{"formula": "TiAg₂Li₂Se₄", "sg": "C222, #21", "xc": "r2SCAN", "average volume per atom [Å³ per atom]": 27}
{"formula": "Ti4GaSiC2", "sg": "P-6m2", "xc": "PET-OMat-S (machine-learned potential)", "average volume per atom [Å³ per atom]": 13}
{"formula": "Ti₂Se", "sg": "P6₃/mmc, #194", "case": "-1.2% biaxial strain parallel to (0001)", "xc": "HSE06", "average volume per atom [Å³ per atom]": 17, "observed": "unstrained Ti2Se (Pnnm): volume = 16.46 Å³/atom (diffraction)"}
{"formula": "TiS", "sg": "P63/mmc", "xc": "SCAN+rVV10", "average volume per atom [Å³ per atom]": 15, "observed": "volume = 15.18 Å³/atom (diffraction)"}
{"formula": "zinc-blende SiGe", "xc": "MS2", "average volume per atom [Å³ per atom]": 21}
{"formula": "SnCa₂SiAs₄", "sg": "I4̄, #82", "xc": "r2SCAN", "average volume per atom [Å³ per atom]": 27}
{"formula": "SnCdPbMgTe₄", "sg": "P2/m, #10", "xc": "r2SCAN", "average volume per atom [Å³ per atom]": 31}
{"formula": "Ag₅ZrO₃", "sg": "P31m, #157", "xc": "r2SCAN", "average volume per atom [Å³ per atom]": 15}
{"formula": "LaAuZnAl2", "sg": "I-4m2", "xc": "HSE06", "average volume per atom [Å³ per atom]": 21}
{"formula": "α-InCuSe₂", "xc": "N12", "average volume per atom [Å³ per atom]": 24, "observed": "volume = 24.30 Å³/atom (293 K, diffraction)"}
{"formula": "SnPbS₂", "sg": "Amm2, #38", "xc": "rVV10", "average volume per atom [Å³ per atom]": 26}
{"formula": "Ga₂In₃P₂Sb₃", "sg": "C2, #5", "case": "+0.8% biaxial strain parallel to (010)", "xc": "PBEsol", "average volume per atom [Å³ per atom]": 28}